{"compound": "gamma′-Ni3Al", "space_group": "Pm-3m", "system": "+1.2% biaxial strain in the (110) plane", "method": "SOGGA", "density of electronic states g(E) within roughly 0.2 eV on either side of the Fermi level [states/eV per atom]": 0.911, "mean Fermi velocity ⟨vF⟩ [10⁵ m/s]": 2.356, "spin polarization near EF [%]": -39.71, "largest atomic spin magnetic moment [μ_B]": 0.250, "energy relative to the unstrained structure [meV atom⁻¹]": 3.805, "⟨σ∥⟩ (tension positive) [GPa]": 4.832, "observed": "unstrained Ni3Al (cubic Cu3Au type (L1_2), Pm-3m): ordered moment 0.075 μB (for Ni, magnetisation)"}
{"compound": "Mg6SSe2Te3", "space_group": "Pm", "method": "r2SCAN", "volume [A^3/atom]": 29.1}
{"compound": "VMo3", "space_group": "Fm-3m", "method": "PBEsol", "remark": "doubtful: two programs disagree under PBEsol", "intrinsic resistivity at 300 K [μΩ cm]": 4.8}
{"compound": "Zn4S2SeTe", "space_group": "Amm2", "method": "r2SCAN", "harmonic average of the effective mass of holes over crystal directions [m_0]": 0.313}